Simulation summary

We ran LDA on tetragonal MgSn2O3 [P4mm] (remark: doubtful: it includes the strain energy of another functional's geometry) and found that its heat of formation is -1.92 eV/atom.
We ran PBEsol on LaY2Co4Ga2 [C2/m] (+2.25% uniaxial strain along [001]) and found that its density of electronic states g(E) within roughly 0.2 eV on either side of the Fermi level is 0.912 states/eV per atom, its spin polarization around the Fermi energy is -9.95 %, its largest on-site spin moment is 0.451 μB, its strain energy Es is 1.970 meV/atom and its uniaxial stress σ (positive in tension) is 1.662 GPa.
When monoclinic MnGeSe4 [P2/m] (AFM stacking of FM (100) layers) is calculated with v2-sregTM, the magnetization M is 0.00 μB/atom.
We ran PET-MAD-S 1.6 (machine-learned potential) on cubic ZrSc3N4 [Pm-3m] and found that its heat of formation is -2.20 eV/atom.
We ran r2SCAN on trigonal CGe13Si2 [P3m1] (+2% biaxial strain parallel to (0001)) and found that its lattice strain perpendicular to the (0001) planes is -0.535 %.
When orthorhombic VSn2TaO8 [Immm] is calculated with HSE06, the atomic volume is 11.6 Å³ per atom.
When monoclinic C8H10N2 [P2_1/c] (at p = 6 GPa) is calculated with evGW@r²SCAN, the theoretical energy band gap is 9.33 eV.
When cubic LiLuPtGe [F-43m] is calculated with r2SCAN, the second-order elastic constant C44 is 64.30 GPa, the Poisson's ratio (Hill) is 0.323, the polycrystalline P-wave velocity is 3.916 km s⁻¹, the polycrystalline shear wave velocity is 2.002 km s⁻¹ and the elastic Debye temperature θD is 262.4 K.
We ran r2SCAN on triclinic FeRh2S4 [P-1] and found that its atomic volume is 16.7 Å³ per atom.
We ran PBEsol on tetragonal K2MnCl4Br2 [I4/mmm] (ε_[001] = +2.4%, uniaxial) and found that its largest on-site spin moment is 2.878 μB, its magnetocrystalline anisotropy energy (positive for an easy axis) is -0.035 meV/atom, its MCA energy density (+ easy axis, − easy plane) is -0.210 MJ/m³, its orbital moment m_orb of the most strongly magnetic element is -0.003 μB, its strain energy Es is 0.592 meV/atom and its uniaxial stress σ (positive in tension) is 0.366 GPa.
When Ni5Cu7 [P3m1] (+2.4% biaxial strain in the (0001) plane, other dimensions held) is calculated with PET-OMat-S (machine-learned potential), the strain energy Es is 14.86 meV/atom and the avg. in-plane stress (+ = tension) is 8.303 GPa.
When In4PSb3 [I222] is calculated with MS-B86bl (remark: doubtful: it includes the strain energy of another functional's geometry), the heat of formation is 0.07 eV/atom.
We ran MVS on rhombohedral Ag2Cr3TaS8 [R-3m] (↑↑ spin arrangement) and found that its magnetization M is 0.64 μB/atom.
We ran r²SCAN+D3(BJ) on triclinic Y4Bi2Se9 [P-1] and found that its calculated density is 5.721 g/cm³, its average distance from each atom to its closest neighbor is 2.797 angstrom, its length of lattice vector a is 7.140 angstrom, its b is 7.171 angstrom, its cell length c is 9.994 angstrom and its mean Y-site bond distance (CN = 6) is 2.884 angstrom.
When La3Au3AsP2H3 [R3] is calculated with PBEsol (remark: doubtful: the gap is so narrow that the bands may be inverted), the hole eff. mass (directional harmonic avg.) is 0.100 m₀.
When tetragonal bismuth oxyselenide [I4/mmm] (ε_[100] = -1.5%, uniaxial) is calculated with PET-MAD-S 1.6 (machine-learned potential), the strain energy Es is 1.643 meV/atom and the uniaxial stress σ (positive in tension) is -1.900 GPa.
When orthorhombic Pb3ZnS4 [Pmn2_1] is calculated with PET-MAD-S 1.6 (machine-learned potential) (remark: without LO-TO splitting), the highest optical phonon frequency at Γ is 279 cm^-1.
When β-lithium orthotantalate (at p = 5 GPa) is calculated with revTPSS, the theoretical Eg^dir is 4.689 eV. Measurements on Li3TaO4 (C2/c) at ambient pressure find a smallest direct gap of 4.85 eV (diffuse reflectance).
We ran rev-vdW-DF2 on V2Se3SH2 [Cm] and found that its hole eff. mass (directional harmonic avg.) is 2.200 m₀ and its energy relative to the Pm ordering is -0.714 meV/atom.
When trigonal Sr3Cu2Zn2As4 [P-3m1] (+2.4% biaxial strain parallel to (0001)) is calculated with WC, the density of electronic states g(E) within roughly 0.4 eV on either side of the Fermi level is 0.051 states/eV per atom.
We ran vdW-DF3-opt1 on monoclinic Cu4Cd2SnSiS2Se6 [Cm] (remark: doubtful: the gap is so narrow that the bands may be crossed or inverted) and found that its theoretical Eg^dir is 0.018 eV.
When tetragonal BaSr2Lu2O6 [I4/mmm] is calculated with PBEsol, the atomic volume is 16.8 Å³ per atom.
We ran MACE-MPA-0 (machine-learned potential) on monoclinic Fe3Ir8 [C2/m] (strained +2.25% in shear between [001] and [010]) and found that its strain energy Es is 4.719 meV/atom and its shearing stress (τ) is 4.834 GPa.
When monoclinic tin disulfide [P2_1/c] (-2% biaxial strain parallel to (100)) is calculated with HSE06+D3, the theoretical energy band gap is 3.06 eV. When unstrained SnS2 (2H, P-3m1) is measured, the band gap is 2.2 eV (indirect).
We ran PBEsol on monoclinic AgHgPS2O2 [C2] and found that its frequency of the lowest Γ-point optical mode (negative values denote imaginary frequencies) is 30.82 cm^-1.
When orthorhombic GdCu2 [Imma] ((001)-plane biaxial strain: +3%, cell clamped out of plane) is calculated with PBEsol, the density of electronic states g(E) within roughly 0.2 eV on either side of the Fermi level is 0.746 states/eV per atom, the spin polarization around the Fermi energy is -12.86 %, the largest on-site spin moment is 7.024 μB and the avg. in-plane stress (+ = tension) is 4.854 GPa.
We ran PBEsol on monoclinic RbTlIn2Cl4 [P2/m] and found that its length of lattice vector a is 7.780 angstrom, its b is 4.503 angstrom, its cell length c is 7.782 angstrom, its calculated density is 4.273 g/cm³, its average distance from each atom to its closest neighbor is 3.164 angstrom and its β (conventional cell) is 109.5 °.
We ran r2SCAN on Au2AlGaSSe3 [P1] and found that its heat of formation is -0.57 eV/atom.
When KAg2TlSe2 [P-3m1] is calculated with GAM, the heat of formation is -0.40 eV/atom.
We ran r²SCAN+D3(BJ) on alpha-oxygen (O) (at p = 1.5 GPa) (remark: doubtful) and found that its hole eff. mass (directional harmonic avg.) is 4.001 m₀.
We ran PBEsol on tetragonal CuMo8 [I4/mmm] (remark: without LO-TO splitting) and found that its highest optical phonon frequency at Γ is 254 cm^-1.
When Ag2Bi2O2SSe [P4mm] is calculated with HSE06+D3, the theoretical energy band gap is 1.21 eV.